DFT results

r²SCAN+rVV10 run on LuOI [R-3m] finished: atomic volume = 22 Å³ per atom; vs observed: LuOI (P4/nmm): volume = 22.80 Å³/atom (293 K, diffraction)